KMgAs (P4/nmm, #129), biaxial ε∥ = -1.5%, (100) plane
functional: LDA
calculated E_gap: 1.0 eV

Ti3Al5 (Pmmm), +3% biaxial strain in the (001) plane
functional: PBEsol
calculated E_gap: 0.0 eV

La2ReO5 (P4/n, #85)
functional: r²SCAN+D3(BJ)
formation energy from the elements: -3.1 eV per atom

magnesium oxide, biaxial ε∥ = +1.6%, (001) plane
functional: PBE
calculated Eg (direct): 4.521 eV
experiment: unstrained MgO (rocksalt, Fm-3m): band gap = 7.5 eV (approximate value)

BaPtAl (P-6m2, #187)
functional: LAK
average DOS within approximately ±0.2 eV of the Fermi level: 0.880 states/eV per atom

BaPbTi2O6 (P4mm)
functional: PBE
mass per unit volume: 6.241 g/cm3
mean nearest-neighbour (NN) spacing: 2.024 Å
length of lattice vector a: 5.498 Å
average nearest-neighbor distance at the 4-coordinate Ba site: 2.769 Å

BaPbZr2O6 (Pmm2, #25)
functional: LDA
electron effective mass m*: 0.67 m_0

NiCu2Zn (P4/mmm), -1.5% uniaxial strain along [001]
functional: PBE
average volume per atom: 12 Å3/atom
experiment: unstrained NiCu2Zn (P4/mmm): volume = 12.01 Å³/atom (diffraction)

gold(I) chloride (P4_2/ncm, #138)
functional: optB88-vdW
average volume per atom: 25 Å3/atom

bismuth antimonide (P6_3mc, #186)
functional: PET-OMat-S (machine-learned potential)
energy relative to the R3m phase: 116.0 meV atom⁻¹

ordered Hf0.25Ti0.75Si (Pmmm, #47)
functional: LDA
formation energy from the elements: -0.6 eV per atom

ordered Ga0.5Al0.5Bi (P3m1, #156), uniaxially strained by -1.6% along [0001]
functional: LDA
remark: doubtful: the k-mesh, or the interpolation on it, may be too coarse
average DOS within approximately ±0.2 eV of the Fermi level: 0.047 states/eV per atom

tetragonal SRO (I4/mcm, #140), uniaxially strained by +3.6% along [100]
functional: PBEsol
magnetic moment per atom: 0.3 μB per atom
experiment: unstrained SrRuO3 (Pnma): saturation moment per atom = 0.32 μB

hexagonal perovskite rubidium nickel chloride
functional: revPBE
magnetic moment per atom: 0.4 μB per atom

Bi2Te3, sheet
functional: PBEsol
E_vac − E_CBM: 4.5 eV

Ca3SiO (Imma, #74)
functional: HSE06@PBE
calculated E_gap: 0.8 eV
experiment: band gap = 0.87 eV (powder, diffuse reflectance)